According to r2SCAN, the neutral oxygen vacancy (V_O) (site 1 of 2) in MoO6Sr2Ti (I4/m, tetragonal) (30-atom cell) has a density of states within about 0.4 eV of the Fermi energy of 0.391 states/eV per atom.

At the r2SCAN level, a substitutional silicon impurity at the boron site (Si_B) in a sheet of BN (boron nitride) (1 in 16) shows a substitutional energy of 3.01 eV.

At the PBE level, a substitutional cadmium impurity at the silver site (Cd_Ag) in AgNO3 (silver nitrate) (R3c, rhombohedral) (25% Cd) (remark: doubtful) shows a total magnetic moment per cell of 0.174 Bohr magnetons and a largest atomic spin magnetic moment of 0.025 Bohr magnetons.

At the GFN1-xTB (tight binding) level, AlGa3P3Sb (Pmm2, orthorhombic) shows a V/N of 23.4 Å³ per atom.

According to PBEsol+U, Ag3CrO4Cl (P4/nmm) has a V/N of 15.5 Å³ per atom. As measured, it has a volume of 16.10 Å³/atom (293 K, diffraction).

According to PBE, NiPdSi2 (Pmc21, orthorhombic) has a ΔEf of -0.51 eV/atom.

According to PBEsol, the (001) surface of Au (Fm-3m) (10.4 Å film) has an electron work function of 5.16 eV. In the lab, it shows a work function of 5.47 eV (fcc, single crystal, (001) face).

At the r2SCAN level, ZrTiNb2B8 (Cmmm) shows a density of states within about 0.4 eV of the Fermi energy of 0.248 states/eV per atom and a ΔE_mix vs. P6/mmm ZrNb3B8 and P6/mmm ZrTi3B8 of -8.829 meV/atom.

At the PET-OMat-S (machine-learned potential) level, the neutral indium vacancy (V_In) (site 2 of 2) in AlGa2In2N5 (R3m, rhombohedral) (40-atom cell, from the pure elements) shows an E_form of 2.69 eV.

According to PBEsol, a (11-20) film of K2PtC2 (about 10 Å thick (on the ordered crystal's own axes)) has an electron affinity (EA) of 1.75 eV.

At the PBE level, the (100) surface of Sn (Imma) (14.4 Å film) shows a surface energy γ of 0.37 J m⁻². In the lab, Sn (I41/amd) shows a mean surface energy of 0.69 J/m².

According to LDA, Mg2SnSiN4 (Pc) has an average electron effective mass of 0.27 m_0.

According to PBE, AgCuIn2Ni4 (Pm, monoclinic) has a density of states within about 0.4 eV of the Fermi energy of 0.611 states/eV per atom.

According to PBE+D3(BJ), a free-standing 2D crystal of BiBr6Sb (C2, monoclinic) (2 layers) has an electron affinity (EA) of 4.24 eV.

According to HSE06, a CsGaS2-mC16(001) slab (11.0 Å film) has an electron affinity (EA) of 2.25 eV.

At the r2SCAN level, an AsNiRh(100) slab (P4/nmm, tetragonal) (12.4 Å film) shows a density of states within about 0.2 eV of the Fermi energy of 0.417 states/eV per atom.